Simulation summary

| compound | symmetry | case | method | result | measured |
|---|---|---|---|---|---|
| Cu2B2TeSe3 | C2 | - | DFT-HSE06 | magnetic moment 0.00 μB/atom | - |
| Cu2HgSiTe3Se | Cm | - | DFT-r2SCAN | formation energy -0.19 eV/atom | - |
| C7H2N2S2F3 | P-1 | (011) surface | r2SCAN+rVV10 | specific surface energy 0.14 J/m2 | - |
| SrCaAl4O8 | P21 | (10-1) surface | DFT-r2SCAN | ionization potential (IP) 6.17 eV | - |
| Y4Ni3C5 | C2/m | (111) surface, non-spin-polarized | DFT-r2SCAN | specific surface energy 1.41 J/m2 | - |
| Li2GeTe3 | Cc | - | derived from DFT (r2SCAN) | energy gap Eg of the r²SCAN calculation used as input to G₀W₀ 0.97 eV | - |
| Sr3Si2As4 | C2/c | - | DFT-r2SCAN | volume 27.1 Å3/atom | volume 26.78 Å³/atom (diffraction) |
| CsLi2(OH)3 | P21/m | - | G0W0 from r2SCAN | calculated Eg,dir − Eg (G0W0, no excitonic effects) 0.00 eV | - |